* potassium lithium rhodium fluoride (KLiRhF6) in P312, trigonal: DFT-PBEsol formation energy -2.21 eV/atom
* CsCl-type ScZn: DFT-HSE06 (remark: doubtful: it includes the strain energy of another functional's geometry) formation energy -0.40 eV/atom; vs expt.: formation enthalpy -83 kJ/mol, or -0.4301 eV/atom (298 K, high-temperature direct synthesis calorimetry)
* Sr-Pd-In-Sn compound Sr2PdIn2Sn4 in I4/mmm, tetragonal: DFT-HSE06 (remark: doubtful: it includes the strain energy of another functional's geometry) formation energy -0.45 eV/atom
* Mg4Zn3CdS8 in P1: SG4 (remark: doubtful: it includes the strain energy of another functional's geometry) formation energy -0.99 eV/atom
* Ru-Co-Al compound Ru2CoAl3 in P4/mmm, tetragonal: DFT-r2SCAN (remark: doubtful: it includes the strain energy of another functional's geometry) formation energy -0.66 eV/atom
* zirconium germanide (Zr2Ge) in P-62m, hexagonal: r²SCAN+rVV10 (remark: doubtful: it includes the strain energy of another functional's geometry) formation energy -0.80 eV/atom
* CsRb2Au3SbAs in R3m, rhombohedral: DFT-HSE06 formation energy -0.54 eV/atom
* PbCdSn2TeSe3 in Pmmm: PET-OMat-S (machine-learned potential) formation energy -0.43 eV/atom
* ZrTiCo2Ni12 in I4/mmm: DFT-PBEsol formation energy -0.18 eV/atom
* Mo-Co-Ni compound Mo2CoNi in I4/mmm, tetragonal: DFT (LDA) (remark: doubtful: it includes the strain energy of another functional's geometry) formation energy 0.00 eV/atom
* NaGeP in P63mc, hexagonal: DFT (LDA) (remark: doubtful: it includes the strain energy of another functional's geometry) formation energy -0.30 eV/atom
* Ru2Si in Pnma: BEEF-vdW formation energy -0.40 eV/atom
* Ca-Ir-Ga compound CaIrGa3 in I4mm, tetragonal: r²SCAN-L (remark: doubtful: it includes the strain energy of another functional's geometry) formation energy -0.53 eV/atom
* Mn2Co8AlIn5 in P2/m: DFT-r2SCAN formation energy 0.04 eV/atom
* Rh-Pd compound Rh5Pd in P4/mmm, tetragonal: DFT-PBEsol formation energy 0.03 eV/atom
* ordered In4GeSb2Se0.5S0.5 in Amm2, orthorhombic: r²SCAN+D3(BJ)-ATM formation energy -0.25 eV/atom
* Rb-Na-Bi compound RbNa2Bi in Pmmn, orthorhombic: r²SCAN+rVV10 formation energy -0.49 eV/atom
* MnNi4Si6 in I-42m: DFT-r2SCAN formation energy -0.23 eV/atom
* ZrPtGe in Pnma: MS-PBEl (remark: doubtful: it includes the strain energy of another functional's geometry) formation energy -1.11 eV/atom
* Fr3KBrCl3 in Amm2: DFT-r2SCAN formation energy -2.12 eV/atom
* niobium nitride (Nb4N5) in I4/m, tetragonal: PET-MAD-S 1.6 (machine-learned potential) formation energy -1.25 eV/atom
* Y-Ni-Al compound YNi2Al2 in I4/mmm, tetragonal: DFT (LDA) (remark: doubtful: it includes the strain energy of another functional's geometry) formation energy -0.59 eV/atom
* Ca4GeTeSe4 in I4/m: DFT-r2SCAN formation energy -1.78 eV/atom
* ordered In0.5GaAl0.5O3 in R-3, rhombohedral: SevenNet-l3i5 (machine-learned potential) formation energy -1.98 eV/atom
* ZrPt4S5Se5 in Cm: rMS-RPBEl (remark: doubtful: it includes the strain energy of another functional's geometry) formation energy -0.49 eV/atom
* palladium copper germanide (Pd6Cu2Ge) in P-62m, hexagonal: DFT-HSE06 (remark: doubtful: it includes the strain energy of another functional's geometry) formation energy -0.33 eV/atom
* Mn2Rh3Si in Cmmm: DFT-r2SCAN (remark: doubtful: it includes the strain energy of another functional's geometry) formation energy -0.67 eV/atom
* scandium titanium tin nitride (Sc2Ti2Sn2N) in I4/mmm, tetragonal: DFT-PBEsol formation energy -1.07 eV/atom
* barium strontium aluminum oxide (BaSr2AlO) in P4/mmm, tetragonal: DFT-HSE06 formation energy -1.12 eV/atom
* Cd2Hg2Zn4SeS7 in Pm: DFT-r2SCAN (remark: doubtful: it includes the strain energy of another functional's geometry) formation energy -0.69 eV/atom
* titanium ruthenium bismuth oxide (TiRuBi2O8) in Amm2, orthorhombic: rSCAN (remark: doubtful: it includes the strain energy of another functional's geometry) formation energy -1.68 eV/atom
* hexagonal perovskite Ba5Ta4O15: DFT-PBEsol formation energy -3.15 eV/atom